First-principles data

When cinnabar-type HgSe (cell parameters taken from HgS) is calculated with GW (G₀W₀@PBE), the calculated band gap is 0.9 eV. Measurements on unstrained HgSe (F-43m) find a band gap of 0.0 eV (zero-gap material).
When the Y-Zn compound YZn$_2$ [Fd$\bar{3}$m] (cell parameters taken from HfZn$_2$) is calculated with GGA-PBEsol, the density of states within about 0.2 eV of the Fermi level is 0.559 states/eV per atom, the shear modulus (Hill average) is 65.88 GPa, the Young's modulus (Hill average) is 171.1 GPa, the elastic constant C11 is 222.1 GPa, the elastic constant C12 is 101.6 GPa and the elastic constant C44 is 69.90 GPa.
When ScGaAlN3 [P3m1] is calculated with GGA-PBEsol, the calculated smallest direct gap is 1.955 eV.
We ran LDA on hexagonal-diamond Ge (uniaxial strain ε = +1% along [11$\bar{2}$0]) and found that its volume is 22 Å³/atom. As measured, unstrained Ge (Fd-3m) has a volume of 22.64 Å³/atom (298 K, diffraction).
When a sheet of PtS2 is calculated with r²SCAN, the electron affinity is 4.6 eV.
When the barium bismuth niobium oxide Ba$_2$BiNbO$_6$ [P4/mmm] (at 10 gigapascals) is calculated with GGA-PBEsol, the density of states within about 0.2 eV of the Fermi level is 0.142 states/eV per atom.
When ZnSiN$_2$ [R3m] is calculated with PBE+D3(BJ), the elastic constant C13 is 91.70 GPa, the elastic constant C33 is 369.6 GPa and the elastic constant C44 is 75.03 GPa.
We ran GGA-PBEsol on the copper manganese bismuth selenide CuMn$_2$BiSe$_4$ [Cm] (uniaxial strain ε = -2% along [010]) and found that its largest spin moment on one atom is 3.857 μB, its energy relative to the unstrained cell is 1.312 meV/atom and its uniaxial stress, positive in tension is -0.853 GPa.